First-principles data

Compound, Symmetry, measured, Method, Remark, Atomic volume [Å³ per atom]
TiAl12, Im-3, -, PBEsol, -, 16.8
Nb5Se4, No. 87, -, PBEsol, -, 18.3
RbCuMnS2, No. 119, -, HSE06, -, 22.4
Hg4Zn4SeSTe6, No. 1, -, Stillinger-Weber (force field), -, 29.1
SiSn, No. 164, -, HSE06, -, 27.0
CuNbO3, No. 2, CuNbO3 (C2/m): volume 13.54 Å³/atom (diffraction), PBEsol, -, 12.3
Ta2Au, No. 129, -, PET-MAD-S 1.6 (machine-learned potential), -, 17.7
TaAg8, No. 139, -, PBEsol, -, 16.7
TaOI2, No. 12, "volume 26.61 Å³/atom (293 K, diffraction)", rVV10, -, 27.4
Nb2Co7, C2/m, -, PET-OMat-S (machine-learned potential), doubtful, 12.1
TiTa2Nb3Ge3, No. 146, -, PBEsol, -, 17.6
AgAl, P4/mmm, AgAl (R-3m): volume 17.18 Å³/atom (diffraction), PBEsol, -, 16.4
Cu2Ag7, P-31m, -, EAM (force field), -, 16.2
Cd6S2Se3Te, No. 157, -, r2SCAN, -, 28.6
RuGa2, No. 70, -, PBEsol, -, 13.9
CePdCd, No. 189, -, PET-OMat-S (machine-learned potential), -, 23.1
TiV2Mo, F-43m, -, PBEsol, -, 14.2
Ti6Al2PN, No. 12, -, PBEsol, -, 15.0
Mg2BN2Br, C2/c, -, PBEsol, -, 15.3
Ni2Co8Pt, No. 12, -, PBEsol, -, 10.9
V2FeNiSn2, No. 122, -, PBEsol, -, 15.9
Na2TiTeO6, R-3, -, r2SCAN+D3(BJ)-ATM, -, 10.9
CaAg2Al2, No. 129, -, PET-MAD-S 1.6 (machine-learned potential), -, 20.7
Ir2CoNiRh2Al8, No. 44, -, r2SCAN, -, 14.2
MoCr4, No. 87, -, LDA, -, 11.7
Ca3MgIn4, No. 123, -, r2SCAN, -, 26.8
Ti4Nb4Zn, No. 139, -, r2SCAN, -, 16.9
Al4NPAs2, No. 25, -, PBEsol, -, 18.4
ReO3, P6/mmm, ReO3 (Pm-3m): volume 13.02 Å³/atom (diffraction), PBEsol, -, 10.2
Sr2SnS3, C2/c, -, PBEsol, -, 26.1
VPd7, I4/mmm, -, PBEsol, -, 14.3
BaPt4Si4, No. 87, -, MACE-MPA-0 (machine-learned potential), -, 18.9